MACE-MPA-0 (machine-learned potential) gives Pb2TiNbO6 (P4/mmm) a V/N of 13.3 Å³ per atom.
MACE-MPA-0 (machine-learned potential) predicts that Cd3Hg3Be5ZnS12 (P31m, no. 157) (-3% equibiaxial strain in (0001)) has an E_strain of 11.45 meV atom⁻¹ and a mean in-plane normal stress in the tension-positive convention of -3.108 GPa.
PBEsol predicts that MoCoSi (Amm2, no. 38) (+1% uniaxial strain parallel to [001]) has a maximum first-shell bond length around molybdenum of 2.914 Å and an average strain perpendicular to the loading direction of -0.249 %.
EAM (force field) gives Ni2AgCu3 (Pm, no. 6) (remark: without LO-TO splitting) a top zone-centre optical mode of 266 cm^-1.
SevenNet-l3i5 (machine-learned potential) predicts that willemite-II Si3N4 (at p = 6 GPa) has a V/N of 9.5 Å³ per atom. Experimentally, Si3N4 (P63/m) at ambient pressure has a volume of 10.42 Å³/atom (diffraction).
PBE+D3(BJ) predicts that CdSnSi2O7 (C2) has a calculated electronic band gap of 2.77 eV.
HSE06@PBE gives ZrO2 (P4_2/nmc, no. 137) (-4.5% biaxial (100) strain at constant perpendicular cell length) a calculated electronic band gap of 6.02 eV. Experiment gives unstrained ZrO2 (tetragonal, P42/nmc) a band gap of 5.8 eV.
GFN1-xTB (tight binding) predicts that Sn13Si3 (P3m1) has an elastic constant C44 of 16.25 GPa.
LDA gives CrFeCoAg (F-43m, no. 216) a density of states N(E) averaged over approximately EF ± 0.2 eV of 1.970 states/eV per atom, an average electron speed at the Fermi level of 1.263 10⁵ m/s, a spin polarization around the Fermi energy of 13.13 % and a largest on-site spin moment of 2.449 Bohr magnetons.
TPSS gives L10 NiPt (P4/mmm) a density of states N(E) averaged over approximately EF ± 0.2 eV of 1.302 states/eV per atom, an average electron speed at the Fermi level of 3.473 10⁵ m/s, a spin polarization around the Fermi energy of -60.17 % and a largest on-site spin moment of 0.779 Bohr magnetons. Measurements on Ni0.5Pt0.5 (alloy, Fm-3m) find an ordered moment of 0.28 μB (for Ni, magnetic diffuse neutron scattering).
PET-MAD-S 1.6 (machine-learned potential) gives In3GaO6 (R3) a V/N of 11.9 Å³ per atom.
AM05 predicts that cubic spinel CuRh2O4 (remark: doubtful) has a density of states N(E) averaged over approximately EF ± 0.4 eV of 0.656 states/eV per atom and a spin polarization around the Fermi energy of -16.12 %.